Calculated properties

As measured, NaNb3O8 (Pmmn) has a volume of 14.05 Å³/atom (diffraction). We ran DFT-r2SCAN on orthorhombic sodium triniobate (NaNb3O8) (#59) and found that its volume is 14 Å³ per atom.

We ran DFT-r2SCAN on rock-salt barium monoxide and found that its volume is 22 Å³ per atom.

When tetragonal strontium calcium bismuth oxide Sr2Ca2Bi2O (#139) is calculated with DFT-r2SCAN, the volume is 29 Å³ per atom.

When MgB2O4 (C2/c) is calculated with DFT-r2SCAN, the volume is 8 Å³ per atom.

When tetragonal thulium tantalum germanide TmTaGe (#129) is calculated with DFT-r2SCAN, the volume is 20 Å³ per atom.

We ran DFT-r2SCAN on trigonal Sc3SbSe2 (#164) and found that its volume is 22 Å³ per atom.

When triclinic Cu2InAlSe2S2 (#1) is calculated with r²SCAN+rVV10, the volume is 21 Å³ per atom.

We ran DFT-r2SCAN on NiAs-type titanium monoarsenide and found that its volume is 18 Å³ per atom.

When Cd3BeS4 (Pmn21) is calculated with DFT-r2SCAN, the volume is 22 Å³ per atom.

As measured, AgSbTe2 (P4/mmm) has a volume of 27.91 Å³/atom (293 K, diffraction). We ran r²SCAN+rVV10 on L11 silver antimony ditelluride and found that its volume is 28 Å³ per atom.

We ran DFT-r2SCAN on K2Ca2Ge2O7 (P-31m) and found that its volume is 14 Å³ per atom.

We ran r²SCAN+rVV10 on Ag2HfTe3 (C2/m) and found that its volume is 28 Å³ per atom.